DFT results

With DFT-r2SCAN, we obtain for a neutral P-on-Se antisite (site 1 of 2) in Y8PSe4S3 (R-3m) (32-atom cell) an electronic DOS in a window of about ±0.4 eV centered on the Fermi energy of 0.373 states/eV per atom.

Calculations on Y2AsSb (P63/mmc) with HSEsol yield a theoretical Eg of 0.00 eV.

When Cs1 O3 V1 (Pbcm) is measured, the volume is 19.11 Å³/atom (diffraction). Calculations on Cs1 O3 V1 (No. 57) with DFT-r2SCAN yield an atomic volume of 19.4 A^3/atom.

With rVV10, we obtain for a neutral vacancy on the Sb sublattice in Au1 S2 Sb1 (No. 2) (32-atom supercell, referenced to the pure elements) an E_form of 1.95 eV.

With DFT-r2SCAN, we obtain for a neutral Ca-on-Hf antisite in orthorhombic CaHfO3 (Pnma) (40-atom cell) a total spin moment ms of the cell of 2 Bohr magnetons and a maximum site-projected spin moment of 0.251 Bohr magnetons.

Calculations on Cu1 La1 Rh1 Zn1(11-20) surface (No. 160) (8.5 Å thick film) with DFT-r2SCAN yield a mean nearest-neighbour distance of 2.528 angstrom, a film thickness (nucleus to nucleus) of 6.652 angstrom and a min. internuclear distance of 2.445 angstrom.

Calculations on Fe1 Ge4 La2 (No. 38) with DFT-PBEsol yield a K0 of 78 GPa.

Calculations on Fr1 Lu1 S2 (No. 166) with HISS yield a shear modulus (VRH average) of 30.05 GPa, a Hill-averaged Young's modulus of 74.70 GPa, a second-order elastic constant C11 of 91.44 GPa, a second-order elastic constant C12 of 24.74 GPa, a second-order elastic constant C13 of 25.59 GPa and a second-order elastic constant C33 of 101.9 GPa.

With PBEsol+DMFT, we obtain for Fe2 Rh1 Zr3 (No. 123) a theoretical Eg of 0.00 eV.

With optPBE-vdW, we obtain for a neutral Sr-on-Ca antisite (next to 4 Ba and 8 Ca) in Ba4Sr4Ca5 (P-1) (26-atom cell, from the pure elements) (remark: doubtful: it includes the strain energy of another functional's geometry) an E_form of -0.06 eV.

With DFT-r2SCAN, we obtain for Br1 Cl2 Rb1 Sr1(1 0 1) surface (No. 127) (4.7 Å thick film) a theoretical minimum direct band gap of 4.858 eV.

With DFT-PBEsol, we obtain for a neutral vacancy on the Cu sublattice in Cu2 Zn1 Zr1 (No. 225) (supercell of 32 atoms) an electronic DOS in a window of about ±0.4 eV centered on the Fermi energy of 0.437 states/eV per atom.